Computed values

According to PBEsol, Pb4SSe2Te (1 0 0) [C2/m] (thickness t = 21.3 Å) has an ionization energy of 5.11 eV.
When the (110) surface of AlSb (F-43m) is measured, the ionisation energy is 5.22 eV ((110) face). According to RPBE, a (1 1 0) slab of aluminium antimonide (AlSb) [F-43m] (thickness t = 8.8 Å) has an ionization energy of 4.81 eV.
At the PBEsol level, a Bi_Ti center in MgB2TiO6 [R-3] (1 out of 4) shows a lattice constant a of 4.706 Å, a lattice constant c of 14.84 Å, a mean distance from the doped site to its 6 nearest neighbours of 2.213 Å and a change in volume per atom of 4.399 %.
At the LDA level, the (110) surface of CrMnTe2 [P4/mmm] (5.7 Å film) shows a net moment of 2.15 μB/atom.